Computed values

[DFT (r2SCAN)] Ca2SnGeSe4 (P2/m), -0.75% biaxial strain in the (001) plane: volume per atom = 25.7 Å3/atom
[DFT (r2SCAN)] zinc tin antimonide (ZnSnSb2) (I-42d), (110) biaxial strain, ε = +0.75% (remark: doubtful: the gap is so narrow that the bands may be crossed or inverted): calculated E_gap = 0.07 eV [experiment: unstrained ZnSnSb2 (I-42d): band gap = 0.4 eV]
[DFT (LDA)] In3As2P (I-4m2): volume per atom = 26.4 Å3/atom
[EAM (force field)] NiCo3 (Pm-3m): frequency of the lowest Γ-point optical mode (negative values denote imaginary frequencies) = 206.9 cm-1
[DFT (r2SCAN)] MnCo2Ge (Fm-3m), +1.6% uniaxial strain along [111], other dimensions held (remark: without LO-TO splitting): ω_max(Γ) = 279 cm-1
[hybrid DFT (HSE06)] AgScMnCl6 (P312): magnetization M = 0.56 Bohr magnetons per atom
[WC] TiHf2O6 (P-31m) (remark: doubtful): electron band mass = 1.37 m₀
[hybrid DFT (HSE06)] MoPd4 (R-3m), (0001) biaxial strain, ε = -1.5%: density of states N(E) averaged over approximately EF ± 0.2 eV = 0.796 states/eV per atom, energy relative to the unstrained structure = 8.908 meV atom⁻¹, mean in-plane stress (negative in compression) = -6.931 GPa